First-principles data

compound, space group, system, functional, remark, result, measured
rhombohedral Bi3AsSe3Te3, "R3m, No. 160", -, HSE06+D3(BJ), -, calculated smallest direct gap 0.810 eV, -
rhombohedral RbYSe2, "R-3m, No. 166", at the lattice parameters of RbScSe2, TASK, -, calculated smallest direct gap 3.649 eV, -
monoclinic Sn4ZnPbS2Te4, "Cm, No. 8", -, hybrid DFT (HSE06), -, calculated smallest direct gap 0.980 eV, -
CdY2SiO6, R-3, on the lattice of CdLa2SiO6, sX-LDA, -, calculated smallest direct gap 4.852 eV, -
trigonal CsYS2O8, "P-3m1, No. 164", at the lattice parameters of CsScS2O8, RS-DDH, -, calculated smallest direct gap 9.246 eV, -
orthorhombic GaAl3N3P, "Amm2, No. 38", -1.5% [010] uniaxial strain, r²SCANh, -, calculated smallest direct gap 0.547 eV, -
Ba2AuTlO4, P4/mmm, on the lattice of Ba2AuInO4, hybrid DFT (HSE06), doubtful, calculated smallest direct gap 2.067 eV, -
orthorhombic MgHgTe2, "Pmn21, No. 31", at 1 gigapascals, r²SCAN+SOC, -, calculated smallest direct gap 0.875 eV, -
cubic BeHg3S4, "P-43m, No. 215", -, GLLB-SC, -, calculated smallest direct gap 1.412 eV, -
tetragonal CsBe4P3, "P4/mmm, No. 123", -1% [100] uniaxial strain, DFT (LDA), -, calculated smallest direct gap 0.763 eV, -
monoclinic Ca2Nb2O7, "C2/m, No. 12", -, DFT (r2SCAN), -, calculated smallest direct gap 4.650 eV, -
orthorhombic Cd3ZnTe4, "Amm2, No. 38", +1.5% [100] uniaxial strain, r²SCAN+rVV10+SOC, -, calculated smallest direct gap 0.926 eV, -
SrCu2O2, I41/amd, +1.6% uniaxial strain along [110], sX-LDA, -, calculated smallest direct gap 3.495 eV, unstrained SrCu2O2 (I41/amd): band gap = 3.3 eV (298 K)
rhombohedral BeCd2ZnTe4, "R3m, No. 160", -, hybrid DFT (HSE06), -, calculated smallest direct gap 1.923 eV, -
Al6PSb5, P3m1, -, hybrid DFT (HSE06), -, calculated smallest direct gap 0.763 eV, -
stannite Cu2HgGeS4, -, -, hybrid DFT (HSE06), -, calculated smallest direct gap 1.185 eV, "Cu2HgGeS4 (high-temperature orthorhombic, Pmn21): band gap = 1.6 eV"
CuAu-ordered CuInS2, P-4m2, -0.5% biaxial strain in the (001) plane, hybrid DFT (HSE06), -, "calculated smallest direct gap 1.214 eV; energy relative to the unstrained cell 0.276 meV/atom; mean in-plane stress, positive in tension -0.412 GPa", unstrained CuInS2 (I-42d): band gap = 1.5 eV (optical absorption and thermoreflectance)
tetragonal LaCdAsO, "P4/nmm, No. 129", at the lattice parameters of LaZnAsO, hybrid DFT (HSE06), -, calculated smallest direct gap 2.040 eV, -
CdHgZnSe3, Cm, -, rMS-RPBEl, -, calculated smallest direct gap 0.387 eV, -
rhombohedral CsNa2LaCl6, "R3, No. 146", at the lattice parameters of CsNa2YCl6, HISS, -, calculated smallest direct gap 7.247 eV, -
monoclinic SnGeTe2, "Cm, No. 8", -, DFT (r2SCAN), -, calculated smallest direct gap 0.580 eV, -
CdAlSbSe, R3m, -3% biaxial strain in the (0001) plane, CAM-B3LYP, -, "calculated smallest direct gap 3.608 eV; energy relative to the unstrained cell 19.51 meV/atom; mean in-plane stress, positive in tension -3.726 GPa", -
ZnGa2Se4, P-42m, -, DFT (r2SCAN), -, calculated smallest direct gap 1.687 eV, "ZnGa2Se4 (defective stannite, I-42m): band gap = 2.32 eV (single crystal, 298 K, optical absorption)"
GePb2Si2C4Sn, P1, "+1% uniaxial strain along [001], other dimensions held", hybrid DFT (HSE06), -, "calculated smallest direct gap 1.219 eV; energy relative to the unstrained cell 1.327 meV/atom; uniaxial stress, positive in tension 2.631 GPa", -